formula; symmetry; functional; remark; volume [Å³/atom]; observed
Ba2SnTe3; P-3m1; MACE-MPA-0 (machine-learned potential); -; 40.5; -
Sc3Zn4Al2; C2/m; r2SCAN+D3(BJ)-ATM; -; 17.3; -
LaIrAl3; I4mm; r²SCAN; -; 20.2; -
Ca3SiO4Br2; P-1; r²SCAN; -; 18.0; -
HfGe; Fm-3m; r2SCAN+SOC; -; 19.8; -
HfPt6Ga; P4/mmm; r2SCAN+SOC; -; 15.5; -
Ti2V4MoWSi4; Cm; r²SCAN; -; 13.9; -
La2AgIn3; P3m1; PBEsol; -; 26.6; -
Ta2CuPtPd12; I4/mmm; PBEsol; -; 14.6; -
Cr4Fe8Al3Ga; P-43m; PBEsol; doubtful; 11.6; -
Eu2H3Br; P-3m1; SevenNet-l3i5+D3(BJ) (machine-learned potential); -; 16.4; -
LaBi2Sc3O9; Cm; SevenNet-0+D3(BJ) (machine-learned potential); -; 13.5; -
Zr4IrRhCo2; Amm2; PBEsol; -; 16.9; -
NaCl-type UAs; -; PBEsol; -; 23.0; volume 23.96 Å³/atom (diffraction)
CsHO; Pnma; SevenNet-l3i5 (machine-learned potential); -; 20.8; -
SrCaNH; Imma; r²SCAN; -; 18.0; -
cadmoselite (CdSe); -; HSE06; -; 29.0; volume 28.05 Å³/atom (diffraction)
SrZrSb2O8; Cmmm; TM; -; 13.4; -
Sc6Ir5; Immm; BEEF-vdW; -; 18.2; -
Ti2Sn3S4Se6; Cm; rVV10; -; 24.2; -
TiRuCoGe; F-43m; PET-OMat-S (machine-learned potential); -; 13.4; -
SnSi2Ge3; C222_1; PET-OMat-S (machine-learned potential); -; 24.3; -
V6Cr2Mo3In; Immm; r²SCAN; -; 14.0; -
ordered Hg0.25Zn0.75S; Amm2; PET-MAD-S 1.6+D3(BJ) (machine-learned potential); -; 20.8; -
Li2SnO3; Cmc2_1; PBEsol; -; 11.9; -
Al5InP2As3Sb; Pmm2; GFN1-xTB (tight binding); -; 22.7; -
skutterudite YRu4P12; -; SevenNet-l3i5 (machine-learned potential); -; 15.5; -
In3Bi2SbS6; Cm; r2SCAN+rVV10; -; 26.7; -
Hf4Bi5Sb3; Fmm2; HSE06; -; 25.7; -
InAlS3; R3c; r²SCAN; -; 19.5; -
Co5Pt6Cu; Cmmm; r²SCAN; -; 13.4; -
YCu2O4; I4_1/a; SevenNet-l3i5 (machine-learned potential); -; 11.2; -